We ran r2SCAN on CaPt (P213) and found that its volume is 21.8 Å³ per atom. We ran MEAM (force field) on TiCo (R-3m, No. 166) and found that its volume is 13.3 Å³ per atom. We ran PET-OMat-S (machine-learned potential) on Sn5ZnSSe5 (Pm, No. 6) and found that its volume is 29.5 Å³ per atom. When In3GaAs3Sb (Amm2) is calculated with PW91, the volume is 29.6 Å³ per atom. We ran rigid-ion Morse (force field) on MgZn4O5 (R-3m, No. 166) and found that its volume is 9.1 Å³ per atom. As measured, CuAl (C2/m) has a volume of 14.03 Å³/atom (diffraction). We ran PBE on CuAl (Pm-3m) and found that its volume is 13.4 Å³ per atom. In experiments on unstrained ZnSe (P63mc), the volume is 22.39 Å³/atom (diffraction). We ran MACE-MPA-0 (machine-learned potential) on wurtzite ZnSe (+0.8% uniaxial strain along [0001]) and found that its volume is 23.9 Å³ per atom. We ran EAM (force field) on Fe2PdNi (P4/mmm) (+1.5% biaxial strain in the (001) plane) and found that its volume is 12.5 Å³ per atom.